- Pt3S8 in R-3: DFT (r2SCAN) V/N 18 A^3/atom
- MoAuLiO4 in I-4: DFT (PBEsol) V/N 15 A^3/atom
- V2Nb4C3 in P31m: mBEEF V/N 13 A^3/atom
- AlPTeSe3 in P1: MACE-MPA-0+D3(BJ) (machine-learned potential) V/N 27 A^3/atom
- SiP in R3m: HSE06+D3(BJ) V/N 19 A^3/atom; vs observed: SiP (Cmc21): volume 20.64 Å³/atom (293 K, diffraction)
- SnAuMg4 in I422: hybrid DFT (HSE06) V/N 22 A^3/atom
- AlInSi2S6 in Cm, +2.4% uniaxial strain along [100]: HSE06+D3(BJ) V/N 20 A^3/atom
- AuPd2Zr in I4/mmm: r2SCAN-L V/N 17 A^3/atom